Simulation summary

crystal; space group; case; method; result; expt.
tetragonal CrSbO₄; I4₁md, no. 109; element: Cr; PBEsol+U+V (U and V by linear response); maximum atomic moment m_max within PBEsol+U+V 2.46 μB; -
orthorhombic CrNa₂O₃; Cmcm, no. 63; -; r2SCAN+U; computed band gap 1.62 eV; -
monoclinic S₁₈Cl₂; C2, no. 5; -; r2SCAN+D4; magnitude of the lattice energy 210.2 kJ mol⁻¹; -
cubic NbAgBa₂O₆; Fm3̄m, no. 225; -; r2SCAN; "calculated density 6.68 g/cm3; E_coh per atom 5.43 eV per atom"; -
monoclinic AlCaF₅; Cm, no. 8; -; PBE; average volume per atom 13.8 Å³/atom; AlCaF5 (C2/c): volume 13.09 Å³/atom (diffraction)
orthorhombic Sc₂AcCeO₆; Pmc2₁, no. 26; -; r2SCAN+U; "calculated density 6.78 g/cm3; formation energy with respect to competing phases 7 meV/atom"; -
orthorhombic Na₂Se; Pnma, no. 62; -; r2SCAN; net magnetization 0.00 Bohr magnetons per atom; -
tetragonal ReK₂Cl₆; P4/mmm, no. 123; -; HSE06; computed band gap 0.09 eV; -